Crystal  Symmetry  Case  experiment  Functional  Calculated band gap [eV]
PbHfSiO5  C2/c, No. 15  -  -  M11  10.0
Rh2TiGe  Fm-3m  -  -  rSCAN  0.0
Sn2SeTe  Pmn21  +2.4% uniaxial strain along [100]  -  GW (G₀W₀@HSE06)  0.9
Nb2MoIrO8 (niobium molybdenum iridium oxide)  Imm2, No. 44  -  -  LDA  0.0
InAl3P4  P-4m2  -  -  r2SCAN  1.9
CrGaB2O6  R-3, No. 148  spins 120° spiral  -  HSE06  5.2
wurtzite CdTe  P63mc  -  CdTe (P63mc): band gap = 1.47 eV (film, UV-Vis absorption)  r2SCANh  1.7
Ca2PbCl6 (calcium lead chloride)  P-31m, No. 162  -1.5% biaxial strain in the (0001) plane  -  HSE06+D3  5.1
Sc3SbIn2F14  Imm2, No. 44  at 10 GPa  -  HSE06  4.6
manganous sulfide  P4_2/mnm, No. 136  at 5 GPa  -  PBEsol  0.5
Sb2Se2Te  R3m, No. 160  +1.2% shear strain between [11-20] and [0001]  -  HSE06+D3  0.7
Y3AlTe6 (yttrium aluminum telluride)  R-3, No. 148  -  -  GW (G₀W₀@HSE06)  1.4
Hf2TiTaO8 (hafnium titanium tantalum oxide)  C2/m, No. 12  -  -  r2SCAN  0.6
intermetallic Ta5Cr2  R-3m, No. 166  -1.5% biaxial strain in the (0001) plane  -  PBEsol+DMFT  0.0
intermetallic CrRu2Rh6  C2/m, No. 12  -1.2% biaxial strain in the (001) plane  -  HSE06  0.0
intermetallic Mo5CoPd3Pt  Pmm2, No. 25  on the lattice of Cu5CoPd3Pt  -  HSE06  0.0